DFT results

According to GGA-PBEsol, tetragonal Ni6CoMn (P4/mmm, no. 123) (-1% [001] uniaxial strain) has a cell length a of 3.499 Å, a c-axis lattice parameter of 6.933 Å, a mass density of 9.118 g/cm^3, an avg. NN distance r_NN of 2.445 Å, a shortest Co–neighbor distance in the first coordination shell of 2.435 Å and a longest center-to-vertex distance in the Co coordination polyhedron of 2.474 Å.

At the GGA-PBEsol level, corundum-type Ti2O3 (R-3c, no. 167) (+1.5% [0001] uniaxial strain) shows a cell volume per atom of 10 A^3/atom. In experiments on unstrained Ti2O3 (R-3c), the volume is 10.53 Å³/atom (diffraction).

At the MACE-MPA-0 (machine-learned potential) level, orthorhombic NbLaPb2O6 (Pmm2, no. 25) (-2% [001] uniaxial strain) shows a ΔE vs. the undeformed cell of 0.656 meV/atom and a uniaxial stress (+ tensile, − compressive) of -0.569 GPa.

According to rVV10, tetragonal PbO (P4/nmm, no. 129) has a c44 of 17.44 GPa.

At the GGA-PBEsol level, CuPt-ordered Ga0.5Al0.5As (-4.5% [0001] uniaxial strain) (remark: without LO-TO splitting) shows a highest Γ-point phonon frequency of 378 cm⁻¹.

According to GGA-PBEsol, ZrTiO4 (Cmmm) has a cell volume per atom of 12 A^3/atom.

At the GGA-PBE level, 2H-AlN shows an electron effective mass of 0.30 m₀.

At the WC level, orthorhombic Na2SiO3 (Cmc21, no. 36) (+1% biaxial strain parallel to (010)) shows a ΔE vs. the undeformed cell of 0.869 meV/atom and a mean in-plane stress (negative in compression) of 1.060 GPa.